First-principles data

* GaAlO3 (space group R32): GGA-PBE bulk modulus B 214 GPa
* In3P2As (space group P3m1), neutral Li_i, 24-atom cell: r²SCAN max. displacement of host atoms 0.083 angstrom
* rock-salt scandium(III) nitride, vanadium incorporated on the Sc sublattice, 1 in 16: GGA-PBE substitution energy 2.07 eV
* tin(II) oxide (space group Pmn21), 2D slab, 4 layers: rVV10 CBM depth below vacuum 3.44 eV [experimental value: SnO (P4/nmm): electron affinity = 3.8 eV (printed film about 4 nm thick, UPS)]
* CaPd2As2, (100) film, about 9 Å thick (on the ordered crystal's own axes): r²SCAN (remark: doubtful) mean density of states in a window of roughly ±0.2 eV centred on E_F 0.393 states/eV per atom
* CdMnTe2 (space group P-3m1): PET-OMat-S (machine-learned potential) bulk modulus B 47 GPa [experimental value: Cd0.5Mn0.5Te (alloy, zincblende, F-43m): bulk modulus = 40 GPa (ultrasonic)]
* TiCoSi (space group P-62m), (10-10) surface, 5.2 Å film: GGA-PBEsol mean density of states in a window of roughly ±0.2 eV centred on E_F 1.228 states/eV per atom
* antifluorite dilithium sulfide (space group Fm-3m), (110) surface, 6.0 Å film: BLYP theoretical band-gap energy 3.19 eV
* WO3 (space group P4/nmm): GW (G0W0@PBE) theoretical band-gap energy 1.15 eV [experimental value: WO3 (phase not stated): band gap = 2.7 eV (indirect, approximate)]
* MgGeO3 (space group C2/m): MACE-MPA-0+D3(BJ) (machine-learned potential) (remark: without LO-TO splitting) top zone-centre optical mode 803 cm-1 [experimental value: MgGeO3 (R-3): highest zone-centre phonon = 719 cm⁻¹ (powder, 293 K, Raman spectroscopy)]
* alpha-PbO2-type GeO2 (space group Pbcn), Ag substituting for Ge, 25% Ag: r²SCAN unit-cell edge length a 4.402 angstrom, unit-cell edge length b 5.483 angstrom, length of lattice vector c 4.886 angstrom, average bond length at the dopant site (6 nearest neighbors) 2.056 angstrom, ΔV/V (per-atom volumes) 7.088 %
* TaWSi4 (space group Cmmm), (010) surface, 8.0 Å film: GGA-PBE E_vac − E_F 4.39 eV
* hcp elemental ruthenium (space group P63/mmc), Co_Ru, 1 in 36: SevenNet-0 (machine-learned potential) substitution energy 0.53 eV
* Pt3PdBi8 (space group R-3): PET-OMat-S (machine-learned potential) mean atomic volume 26.6 Å^3/atom
* WMoS2Se2 (space group Cm), 2D slab, 1 layer: DFT-LDA valence band maximum below the vacuum level 5.72 eV
* Zr2N2O (space group P21/m): r2SCAN+rVV10 theoretical largest gap near E_F 1.341 eV, theoretical E_LUMO − E_HOMO 1.341 eV
* BaTaS3 (space group P63/mmc), (10-10) surface, 5.9 Å film: GGA-PBE E_vac − E_F 2.73 eV
* aluminum(III) oxide, (0001) surface slab, about 11 Å thick, with In for the outermost Al: GGA-PBE valence band maximum below the vacuum level 4.50 eV
* Sc4Au4Sn3Ge (space group P-43m): HSE theoretical band-gap energy 0.37 eV
* YSc3InN5 (space group I4mm): GGA-PBEsol (remark: doubtful) lowest zone-center optical phonon frequency (negative if imaginary) -97.99 cm-1
* Al6P2NAs3 (space group P31m): MACE-MPA-0 (machine-learned potential) Hill shear modulus 33.66 GPa, VRH Young's modulus 89.38 GPa, highest phonon frequency at q = 0 for the cell used in the calculation 530.5 cm-1, ΔE_mix vs. P3m1 Al2PAs and P3m1 Al2NAs 15.28 meV per atom, Voigt-Reuss-Hill Poisson ratio ν_VRH 0.328, Vickers hardness (empirical model) 5.083 GPa
* BaAgAs (space group P63/mmc), (11-20) surface, 9.1 Å film: r²SCAN specific surface energy 0.77 J/m²
* Ti2CO2 (space group I-4m2), 2D slab, 1 layer: optB88-vdW energy of cleavage 0.54 J/m²
* InAlSb2 (space group P-4m2), Te_Sb, 1 in 16: r²SCAN substitution energy 0.52 eV
* Zr4C3N (space group R-3m), neutral V_C (site 2 of 2), 32-atom cell: GGA-PBEsol mean density of states in a window of roughly ±0.4 eV centred on E_F 0.239 states/eV per atom
* NbMo2CN2 (space group P-6m2): GGA-PBEsol unit-cell edge length a 2.895 angstrom, length of lattice vector c 8.449 angstrom
* InTe, sheet: HSE valence band maximum below the vacuum level 5.86 eV
* NaMnF4 (space group P21/c), (001) surface, 8.4 Å film: GGA-PBE specific surface energy 0.24 J/m²
* tungsten(IV) sulfide (space group P63/mmc), 2D slab, 4 layers: PBE+D3(BJ) average nearest-neighbor distance ⟨d_NN⟩ 2.408 angstrom, thickness t measured between outermost atomic centres 21.41 angstrom, average spacing between neighboring layers 6.085 angstrom
* Ru2Co4PtGe2Si2 (space group P3m1): GGA-PBEsol total magnetic moment per atom 0.06 μB per atom
* cubic zirconium(III) nitride, Nb_Zr, 1 in 16: r²SCAN substitution energy 1.61 eV
* ZrSnSe4 (space group P-3m1): HSEsol theoretical largest gap near E_F 0.705 eV, theoretical E_LUMO − E_HOMO 0.705 eV